First-principles data

Mo2ReS6 (space group P3m1), at 1 GPa by PBE+D3(BJ) (remark: doubtful) => magnetic moment per atom 0.00 Bohr magnetons per atom
ScInAl2As4 (space group P3m1) by LDA => reciprocal of the direction-averaged inverse hole effective mass 0.294 m_0
MgCdMn2O4 (space group Pm) by MACE-MPA-0 (machine-learned potential) => lowest zone-center optical phonon frequency (negative if imaginary) 66.56 cm^-1
Zr2MoRu3Si3 (space group Amm2) by PBE (remark: doubtful: it includes the strain energy of another functional's geometry) => heat of formation -0.74 eV atom⁻¹
MgLaYO4 (space group I4mm), at 4 GPa by r2SCAN => average volume per atom 12.4 Å3/atom
Nb3GeO8 (space group P4/mmm) by PBE+U (remark: without LO-TO splitting) => ω_max(Γ) 620 cm^-1
HfSi5N8 (space group Pm) by HSE06@PBE => computed band-gap energy 4.36 eV
LiNbO3 (space group P4mm) by PBE => average volume per atom 12.9 Å3/atom [experimental value: LiNbO3 (R3c): volume = 10.61 Å³/atom (293 K, diffraction)]
Ga2S2Te (space group I41md), -3.6% biaxial strain in the (001) plane by PBEsol => strain perpendicular to the (001) plane 1.960 %
Os2Al3 (space group I4/mmm) by PBE => near-Fermi-level density of states (DOS, window half-width ≈ 0.2 eV) 0.400 states/eV per atom, isotropically averaged Drude plasma energy 4.275 eV, in-plane Drude plasma frequency 4.948 eV, c-axis Drude plasma frequency 2.424 eV, orientationally averaged ρλ figure of merit 15.71 10⁻¹⁶ Ω m², basal-plane ρλ 12.04 10⁻¹⁶ Ω m²
MoSi (space group P213), +1.2% biaxial strain in the (110) plane by SevenNet-0 (machine-learned potential) => average volume per atom 14.7 Å3/atom
W2Sn2S6TeSe (space group P3m1) by rVV10 => theoretical density 6.115 g/cm3, mean nearest-neighbor separation 2.568 Å, unit-cell parameter a 3.583 Å, lattice parameter c 24.52 Å, d_avg (W site to first-shell neighbours) 2.523 Å